First-principles data

Zr₂NbC₃ [I4/mmm]
functional: DFT-PBEsol
ab-plane electron-phonon resistivity at 300 K: 23.11 μΩ-cm
phonon-limited electrical resistivity ρ_c at 300 K: 17.40 μΩ-cm
dimensionless electron–phonon coupling λ_el-ph: 0.514
300 K electron mean free path: 6.833 nm

MgCd₂Sn [P4/mmm]
functional: WC
average DOS within approximately ±0.2 eV of the Fermi level: 0.416 states/eV per atom

Cu₂In [R3m]
functional: DFT-PBEsol
cell volume per atom: 15 A^3/atom

Ag2CuAl [Imm2]
functional: PET-OMat-S (machine-learned potential)
ΔH_f: -0.1 eV atom⁻¹

CdZn3S2Se2 [R3m]
functional: r2SCAN+rVV10
cell volume per atom: 22 A^3/atom

TiMoSe₃Te [P3m1]
functional: r2SCAN+rVV10+SOC
average DOS within approximately ±0.2 eV of the Fermi level: 0.358 states/eV per atom

TaNb3Mo4 [Pmmm]
functional: SCAN+rVV10
cell volume per atom: 16 A^3/atom

MgHfN₂ [I4₁/amd]
functional: DFT-PBEsol
cell volume per atom: 11 A^3/atom

BaZnO₂ [Cmcm], -1.5% (001) biaxial strain
functional: DFT (r2SCAN)
elastic strain energy: 5.359 meV/atom
average in-plane stress (σ_xx + σ_yy)/2 (tensile > 0): -3.676 GPa

Hg₅Cu [P4/mmm]
functional: DFT (r2SCAN)
remark: doubtful; without LO-TO splitting
ω_max(Γ): 121 cm^-1

TiWCu [P4/nmm]
functional: EAM (force field)
cell volume per atom: 15 A^3/atom

Ti2VCN2 [I4/mmm]
functional: DFT-PBEsol
bulk modulus: 302 GPa

WC-type TaC [P6̄m2]
functional: DFT (LDA)
average DOS within approximately ±0.2 eV of the Fermi level: 0.788 states/eV per atom
average v_F: 3.823 10⁵ m/s

SrZn₂F₆ [P3̄1m], -2% axial strain in the [11̄00] direction
functional: PET-MAD-S 1.6 (machine-learned potential)
elastic strain energy: 1.074 meV/atom
uniaxial stress (+ tensile, − compressive): -1.185 GPa

ordered Mg₀.₅Hg₀.₅Se [Pmn2₁]
functional: hybrid DFT (HSE06)
cell volume per atom: 26 A^3/atom

zinc-blende GaN [F4̄3m]
functional: DFT-PBEsol
v_L (polycrystal): 7.354 km/s
shear sound speed (polycrystalline): 4.181 km/s
θ_D^el: 615.4 K
experiment: GaN (P63mc): transverse speed of sound 4.444 km/s (single crystal, average of measured single-crystal elastic constants); GaN (wurtzite, P63mc): longitudinal speed of sound 8 km/s, Debye temperature 600 K

RhIr₂ [P3̄m1]
functional: DFT-PBEsol
ρ_0λ within the basal plane: 3.759 10⁻¹⁶ Ω m²
ρ_0λ along c: 4.641 10⁻¹⁶ Ω m²

Sn₃Ge₈Pb [P3m1]
functional: DFT-PBEsol
remark: without LO-TO splitting
ω_max(Γ): 255 cm^-1

ordered Sn₀.₂₅Si₀.₃₇₅Ge₀.₃₇₅ [Pm], +2% axial strain in the [001] direction
functional: SevenNet-0 (machine-learned potential)
cell volume per atom: 25 A^3/atom

zinc-blende CdTe [F-43m]
functional: PBEsol+D3(BJ)
calculated minimum direct band gap: 0.747 eV
experiment: band gap 1.5 eV (bulk)

half-Heusler ScPtSb, -1% (110) biaxial strain
functional: TPSSh
calculated minimum direct band gap: 1.322 eV

SrSnO₂ [Pmmn]
functional: MACE-MPA-0 (machine-learned potential)
cell volume per atom: 22 A^3/atom

BaZnOSe [Cmcm]
functional: DFT-PBEsol
shear sound speed (polycrystalline): 2.382 km/s
θ_D^el: 289.2 K

B4P2AsSb [Amm2], at 5 GPa
functional: GFN1-xTB (tight binding)
calculated minimum direct band gap: 1.074 eV